crystal	space group	system	theory	cell volume per atom [A^3/atom]	expt.
Mg$_3$SnSi$_2$O$_8$	C2/m	-	SevenNet-l3i5 (machine-learned potential)	12.5	-
nitrogen	Pa$\bar{3}$	-	LDA	16.7	-
PtIrGeSi	Pm	+1.5% biaxial strain in the (010) plane	GGA-PBEsol	15.3	-
MgSc$_3$O	Cmcm	-	GGA-PBEsol	17.9	-
Cs$_4$Au$_2$PAs	Amm2	-	r²SCAN	36.2	-
Ga$_4$AlP$_5$	R3m	-	r²SCAN	20.3	-
silver	-	-	r²SCAN	17.3	volume 17.05 Å³/atom (293 K, diffraction)
Ti4Nb4Mo4CoCu3	P-43m	-	HSE	15.4	-
Mn$_5$Co$_3$Ni$_6$	Cm	-	PET-OMat-S (machine-learned potential)	10.8	-
Ca2ZrS2Se2	I4/mmm	-	GGA-PBEsol	25.1	-
sodium niobate	P4mm	-	GGA-PBEsol	12.4	NaNbO3 (Pbcm): volume 11.92 Å³/atom (diffraction)
MgCdPbHgSe4	I-4	-	vdW-DF2	34.2	-